Calculated properties

When rhombohedral KSb(BO3)2 (space group R-3) is calculated with r²SCAN, the density ρ is 3.68 g cm⁻³, the decomposition energy (negative if stable) is -9 meV/atom and the cohesive energy is 5.50 eV atom⁻¹.

We ran r²SCAN on MAB phase manganese aluminium boride and found that its calculated bandgap energy is 0.0 eV. Experimentally, it has a band gap of 0 eV (metallic, no gap).

When monoclinic BaSrS4 (space group C2/m) is calculated with r²SCAN+rVV10, the calculated bandgap energy is 2.0 eV.

We ran r²SCAN+rVV10 on hexagonal LiCrO3F (space group P63mc) and found that its heat of formation is -2.1 eV atom⁻¹.

When CsLiCoF4 (space group F-43m) is calculated with r²SCAN, the heat of formation is -2.6 eV atom⁻¹.

When Tl3Bi2O4Br3 (space group P4/mmm) is calculated with HSE06, the calculated direct band gap is 2.65 eV.

When Li9Mn4Ti3O16 (space group R3) is calculated with r²SCAN, the max. atomic moment is 3.80 μB, the volume magnetization μ0M is 0.70 T and the energy by which FM order is favored over the best competing order is 56 meV per magnetic atom.

When Zn2Be3Si5N10 (space group P1) is calculated with r²SCAN, the bulk modulus B is 221 GPa.

We ran r²SCAN on monoclinic Cu3Rh4O8 (space group C2/m) and found that its density ρ is 6.52 g cm⁻³, its decomposition energy (negative if stable) is 48 meV/atom, its cohesive energy is 4.53 eV atom⁻¹ and its Fermi-level density of states is 0.41 per eV per atom.

We ran r²SCAN on orthorhombic TlCuHfSe3 (space group Cmcm) and found that its V/N is 24 Å³ per atom.

When TaRhP (space group Pnma) is calculated with r²SCAN, the density ρ is 12.40 g cm⁻³, the decomposition energy (negative if stable) is 35 meV/atom and the Fermi-level density of states is 0.56 per eV per atom.

When orthorhombic Ra2TiPoO6 (space group Imm2) is calculated with DD-r²SCANH with spin-orbit coupling, the lowest direct band-to-band transition energy minus band gap in DD-r2SCANH is 0.02 eV.

We ran r²SCAN on monoclinic Sr4TiRu3O12 (space group P21/c) and found that its heat of formation is -2.4 eV atom⁻¹.

We ran HSE06 on rhombohedral TlInF6 (space group R-3) and found that its calculated bandgap energy is 4.8 eV.

When rhombohedral sodium hexafluorophosphate (space group R3) is calculated with HSE06, the calculated bandgap energy is 10.1 eV.

When orthorhombic TiTaNi6 (space group Pmm2) is calculated with r²SCAN, the heat of formation is -0.4 eV atom⁻¹.

We ran PBE on K3VSe4 (space group Cmc21) and found that its density ρ is 3.07 g cm⁻³, its decomposition energy (negative if stable) is -110 meV/atom and its cohesive energy is 3.36 eV atom⁻¹.

We ran r²SCAN linear response, Monte Carlo on rhombohedral GaMoO3 (space group R-3) (transition: Néel) and found that its Néel point calculated by the linear-response method is 775 K.

When hexagonal TmCuSi (space group P63/mmc) is calculated with PBE, the density ρ is 8.02 g cm⁻³, the decomposition energy (negative if stable) is -47 meV/atom and the Fermi-level density of states is 0.37 per eV per atom.

When rhombohedral Li2Be3GeN4 (space group R3m) is calculated with r²SCAN, the density ρ is 3.18 g cm⁻³, the decomposition energy (negative if stable) is 124 meV/atom and the cohesive energy is 4.54 eV atom⁻¹.

When cubic cuprous nitride (space group Pm-3m) is calculated with r²SCAN, the calculated bandgap energy is 0.2 eV. As measured, Cu3N (Pm-3m) has an optical gap of 1.92 eV (anti-ReO3, UV-vis absorption).

When monoclinic Cd2CoWO6 (space group P21/c) is calculated with r²SCAN+U, the V/N is 11 Å³ per atom.

When tetragonal KFePdF6 (space group P4/nmm) is calculated with r²SCAN+U, the heat of formation is -2.4 eV atom⁻¹.

We ran r²SCAN+rVV10 on monoclinic CeSeSI2 (space group C2/m) and found that its net spin moment is 0.0 Bohr magnetons per atom.

When Na3PtSb (space group P213) is calculated with r²SCAN, the net spin moment is 0.0 Bohr magnetons per atom.

We ran PBE on tetragonal Cs4GeS4 (space group P42/nmc) and found that its heat of formation is -1.1 eV atom⁻¹.

When LiBaInP2 (space group C2/m) is calculated with PBE, the density ρ is 4.25 g cm⁻³ and the cohesive energy is 3.33 eV atom⁻¹.

When tetragonal BeCoF4 (space group I-4) is calculated with r²SCAN+U (remark: the magnetic order is undecided), the net spin moment is 0.5 Bohr magnetons per atom.

We ran HSE06 on orthorhombic LiScSiO4 (space group Pnma) and found that its calculated bandgap energy is 6.7 eV.

We ran r²SCAN+rVV10 on Rb4BaS3 (space group Cmcm) and found that its heat of formation is -1.4 eV atom⁻¹.

When RaHfO3 (space group Pm-3m) is calculated with HSE06, the V/N is 15 Å³ per atom.

We ran PBEsol+DMFT at 600 K, paramagnetic on monoclinic MgMnCl4 (space group P2/m) (double counting: following, kelvin: 600) and found that its DMFT band gap in the paramagnetic phase is 5.4 eV, its largest long-lived local moment of the paramagnet along a single axis from dynamical mean-field theory is 4.9 μB and its largest instantaneous local magnetic moment along one axis from DMFT is 4.87 μB.